HSE06 predicts that tetragonal SrHfO3 has a calculated least direct gap of 5.78 eV and a calculated band gap with spin-orbit coupling of 5.64 eV. In the lab, SrHfO3 (Pnma) shows a band gap of 6.1 eV (film, spectroscopic ellipsometry). In the lab, SrHfO3 (cubic perovskite, Pm-3m) shows a band gap of 6.1 eV.
HSE06 gives Li2HfWO6 (R3) a calculated least direct gap of 4.82 eV, a density of 7.38 g/cm³ and an energy above competing phases of 65 meV/atom.